DFT results

compound & space group & case & method & remark & result & lab value \\
\hline
CdPbAsCl & P3m1 & - & DFT (LDA) & - & electronic DOS in a window of about ±0.2 eV centered on the Fermi energy 0.238 states/eV per atom & - \\
MgZnO$_{2}$ & Ima2 & - & revPBE+D3(BJ) & - & calculated band gap 2.0 eV & MgZnO2 (alloy, P63mc): band gap 4.5 eV (film) \\
InAl$_{3}$N$_{2}$P$_{2}$ & Pm & using the GaAl$_{3}$N$_{2}$P$_{2}$ cell parameters & DFT-r2SCAN & - & calculated lowest direct bandgap 0.603 eV & - \\
CdZnGa$_{4}$O$_{8}$ & C2/m & - & SevenNet-0 (machine-learned potential) & - & shear modulus (VRH average) 61.55 GPa; E$_{VRH}$ 165.2 GPa & - \\
LaNiAl3 & I4mm & - & PET-OMat-S (machine-learned potential) & - & bulk modulus B 82 GPa & - \\
WMoS$_{4}$ & - & 2D sheet & DFT-PBEsol & - & CBM effective mass 0.42 m0 & - \\
Sb$_{2}$CuSn & Fm$\bar{3}$m & - & DFT-PBE & without LO-TO splitting & highest Γ-point phonon frequency 98 1/cm & - \\
ZrSiC$_{2}$ & P3m1 & P3m1-type order, 38% pairs of dissimilar atoms & DFT-PBE & - & hole effective mass (harmonic mean over directions) 1.950 m0; energy relative to the P63mc ordering -30.19 meV atom⁻¹ & - \\
NaLiTa$_{2}$O$_{6}$ & R3 & uniaxial strain ε = -3% along [1$\bar{1}$00] & DFT-PBE & - & calculated band gap 3.3 eV & - \\
Ag2V3S6Te & P-62m & - & DFT-PBEsol & - & atomic volume 17 Å^3/atom & volume 17.74 Å³/atom (293 K, diffraction) \\
MoSSe & P-3m1 & -4.5% biaxial strain in the (0001) plane & GLLB-SC & - & calculated band gap 1.1 eV & MoSSe (P3m1): optical gap 1.78 eV (film, 1 layer, 0 K, photoluminescence of the neutral exciton) \\
Co$_{9}$Cu$_{5}$ & P3m1 & - & DFT-PBEsol & - & electronic DOS in a window of about ±0.4 eV centered on the Fermi energy 0.893 states/eV per atom; spin polarisation near the Fermi level -53.00 %; maximum site-projected spin moment 1.595 μ_B & - \\